Computed values

Formula  Symmetry  Case  Functional  Remark  Result  measured
BiPS3  -  sheet  PBEsol  -  VBM depth below vacuum 5.75 eV  -
Au₃Ag₂Pt  P4mm, #99  on the lattice of PtAg2Cu3  LDA  -  average nearest-neighbor distance 2.597 Å; average Au-site bond length (first coordination sphere) 2.716 Å  -
TiWC₂  Pmm2, #25  -  PET-MAD-S 1.6 (machine-learned potential)  -  lowest q = 0 optical phonon frequency ν_opt (minus sign if imaginary) 189.3 1/cm  -
YLuO3  P3m1  +2.4% uniaxial strain along [0001], other dimensions held  GW (G₀W₀@PBE)  doubtful: the result may have an error that comes from the set-up or the analysis  calculated minimum direct band gap 4.438 eV  -
Pt  -  -  PBEsol  -  elastic stiffness coefficient c44 80.51 GPa; polycrystalline Poisson's ratio ν (Hill average) 0.391; longitudinal sound velocity vl (polycrystalline) 4.200 km s⁻¹; polycrystalline transverse sound velocity 1.774 km s⁻¹; Debye temperature ΘD from the average sound velocity 242.1 K  C44 = 77 GPa (extrapolated to 0 K), Poisson's ratio = 0.377, longitudinal speed of sound = 3.96 km/s (298 K), transverse speed of sound = 1730 m/s, or 1.73 km/s (293 K), Debye temperature = 225 K (average value)
WSnO₅  Pmn2₁, #31  -  PBE0@PBE  -  calculated bandgap energy 3.20 eV  -
ordered W₀.₂₅Mo₀.₇₅Se₂  Pmm2, #25  +1.5% biaxial strain in the (010) plane  rev-vdW-DF2  doubtful  conduction-band effective mass 0.92 m0  -
Mn4Al13Si4  F-43m  -  PBE  -  maximum atom-resolved spin moment 0.410 μB  -
Mo₃WNb  Fmm2, #42  -  revPBE  -  V/N 16.5 Å³ per atom  -
NbSnTe₄  P-6m2, #187  at 4 GPa  rev-vdW-DF2  -  N(E) within ~0.2 eV of EF 0.891 states/eV per atom  -
Hf3Si3N8  P-6  -  PBEsol  -  calculated density 6.490 g cm⁻³; average nearest-neighbor distance 1.826 Å; length of lattice vector a 8.297 Å; c 3.140 Å; avg. NN distance at the Hf site (4 neighbors) 2.013 Å  -
InAlPAs  P3m1  -2.4% biaxial strain in the (0001) plane, other dimensions held  revPBE+D3(BJ)  -  calculated bandgap energy 0.79 eV  -
AlAs  -  -1.6% biaxial strain in the (110) plane  r2SCAN  doubtful: the result may have an error that comes from the set-up or the analysis  conduction-band effective mass 0.32 m0  unstrained AlAs (F-43m): electron mass = 0.71 m_e (low temperature)
YP  Fm-3m, #225  -  PBE  -  V/N 22.8 Å³ per atom  volume = 22.57 Å³/atom (diffraction)
Ba3ZrTi2O9  P4/mmm  +3% shear strain between [110] and [001]  r2SCAN  -  total energy per atom referenced to zero strain 4.272 meV/atom; shear stress τ 3.384 GPa  -
β-tridymite SiO₂  P6₃/mmc, #194  +1.5% shear strain between [1-100] and [11-20]  revPBE+D3(BJ)  doubtful  hole eff. mass (directional harmonic avg.) 1.469 m0  -